[PBEsol] Ti2Sb2TeSe (space group Imm2), at 1.5 GPa: V/N = 21 Å³ per atom
[r2SCAN] PtRbCsH₄ (space group I4̄m2): V/N = 23 Å³ per atom
[r2SCAN] Bi₄SnS₇ (space group Cm): V/N = 26 Å³ per atom
[r2SCAN] La2S2HF (space group Ama2): V/N = 19 Å³ per atom
[r²SCAN+D3(BJ)] C5H4N2O2 (space group P21/m): V/N = 10 Å³ per atom [observed: volume 10.17 Å³/atom (293 K, diffraction)]
[r²SCAN+rVV10] C₆Al₂Cl₁₀N₂S₄ (space group P1̄), at a pressure of 4.5 GPa (remark: doubtful: the cell isn't fully relaxed): V/N = 18 Å³ per atom [observed: C6Al2Cl10N2S4 (P-1) at ambient pressure: volume 22.63 Å³/atom (293 K, diffraction)]
[r2SCAN] Ti2VPt (space group Ama2): V/N = 15 Å³ per atom
[SevenNet-0 (machine-learned potential)] HfSc₂Ba₃O₉ (space group P3̄m1), (0001) in-plane biaxial strain of +1%: V/N = 15 Å³ per atom
[PBEsol] Tl₄Sc₂InLuSe₈ (space group C2/m), at a pressure of 0.5 GPa: V/N = 26 Å³ per atom
[SevenNet-l3i5 (machine-learned potential)] HfCrIr6 (space group P4/mmm): V/N = 15 Å³ per atom
[r2SCAN] Rh2Pt4In7Sn (space group Pm), +1.6% uniaxial strain along [100]: V/N = 21 Å³ per atom
[r²SCAN+D3(BJ)] C4H10Se (space group P1), +1% biaxial strain in the (010) plane (remark: doubtful): V/N = 9 Å³ per atom